Simulation summary

Pb₂CuTlO₅ (P4/mmm) / MACE-MPA-0 (machine-learned potential) / lowest optical phonon at the zone centre (negative if imaginary): -133.2 cm⁻¹
wurtzite CdTe (P63mc), +0.5% biaxial strain in the (0001) plane / Stillinger-Weber (force field) / lowest optical phonon at the zone centre (negative if imaginary): 53.33 cm⁻¹
Co3Ir2Si10 (R-3m) / PET-OMat-S (machine-learned potential) / lowest optical phonon at the zone centre (negative if imaginary): 49.57 cm⁻¹
lutetium trifluoride (LuF₃) (P3̄m1), +1.2% biaxial strain in the (0001) plane / DFT-PBE / lowest optical phonon at the zone centre (negative if imaginary): 125.8 cm⁻¹ / mean electronic relative permittivity: 2.349 / long-wavelength refractive index (mean over directions): 1.533 / birefringence (extraordinary less ordinary index): -0.010 [experiment: unstrained LuF3 (Pnma): electronic permittivity = 2.367 (along b, 295 K, polarized infrared reflectance), refractive index = 1.525 (at 589 nm)]
diamond (carbon), -1.5% biaxial strain in the (001) plane / PBE+D4 / lowest optical phonon at the zone centre (negative if imaginary): 1332 cm⁻¹ / mean electronic relative permittivity: 5.796 / long-wavelength refractive index (mean over directions): 2.408 / birefringence (extraordinary less ordinary index): 0.043 [experiment: unstrained C (diamond, Fd-3m): electronic permittivity = 5.76, refractive index = 2.4172 (yellow light); unstrained C (graphite, P63/mmc): size of the birefringence = 0.5 (single crystal)]
beryllium silicon nitride (BeSiN₂) (P6̄m2) / DFT (LDA) (remark: doubtful) / lowest optical phonon at the zone centre (negative if imaginary): -477.1 cm⁻¹
Ba₃ZrNb₂O₉ (Cmmm) / SevenNet-0 (machine-learned potential) / lowest optical phonon at the zone centre (negative if imaginary): 71.29 cm⁻¹
ordered Sn₀.₁₂₅Ge₀.₁₂₅Si₀.₇₅ (P4̄2m), at 0.5 GPa / SevenNet-0 (machine-learned potential) / lowest optical phonon at the zone centre (negative if imaginary): 105.9 cm⁻¹
ScBiSe₂Te (R3m) / PBE+D3(BJ) / lowest optical phonon at the zone centre (negative if imaginary): 44.62 cm⁻¹
magnesium tin nitride (MgSnN₂) (P3m1) / PW91 / lowest optical phonon at the zone centre (negative if imaginary): 129.8 cm⁻¹
alpha-SnO (P4/nmm) / PBE+D3(BJ) / lowest optical phonon at the zone centre (negative if imaginary): 110.9 cm⁻¹
ordered CdSe₀.₂Te₀.₈ (I4/mmm) / DFT-PBE / lowest optical phonon at the zone centre (negative if imaginary): -34.27 cm⁻¹